formula & symmetry & case & functional & result & lab value \\
\hline
KHgBiF$_{6}$ & P-6 & - & GW (G₀W₀@HSE06) & calculated smallest direct gap 6.509 eV & - \\
Li$_{2}$PtH$_{4}$ & I4/mmm & - & v2-sregTM & calculated smallest direct gap 2.474 eV & - \\
Lu2PbI2 & R-3m & -1.5% biaxial strain in the (0001) plane & HISS & calculated smallest direct gap 1.171 eV & - \\
BaCu$_{2}$HfS$_{4}$ & I222 & -1.2% uniaxial deformation along [100] & evGW0@r2SCAN & calculated smallest direct gap 2.742 eV & - \\
AlGa$_{2}$PSb$_{2}$ & I-4m2 & - & hybrid DFT (HSE06) & calculated smallest direct gap 1.260 eV; hole mass (harmonic mean over directions) 0.164 m_e & - \\
Sc2InN3 & P-3m1 & - & GLLB-SC & calculated smallest direct gap 3.583 eV & - \\
ZrSe$_{3}$ & P2$_{1}$/m & - & HSE03+SOC & calculated smallest direct gap 1.110 eV & - \\
fluorite-type SrCl2 & Fm-3m & +2.4% biaxial strain in the (111) plane, other dimensions held & HSE03 & calculated smallest direct gap 6.492 eV & unstrained SrCl2 (Fm-3m): band gap = 7.5 eV \\
V$_{2}$S$_{5}$ & P2$_{1}$/m & - & TPSSh & calculated smallest direct gap 0.324 eV & - \\
Cd$_{2}$CuInS$_{4}$ & I-42m & - & hybrid DFT (HSE06) & calculated smallest direct gap 1.485 eV & - \\
Hf$_{2}$N$_{2}$S & P-3m1 & 6 GPa & HSEsol & calculated smallest direct gap 2.909 eV & - \\
TaNO & I4$_{1}$md & - & PBE0-1/3 & calculated smallest direct gap 4.395 eV & TaNO (C2/m): smallest direct gap = 2.59 eV (powder, optical) \\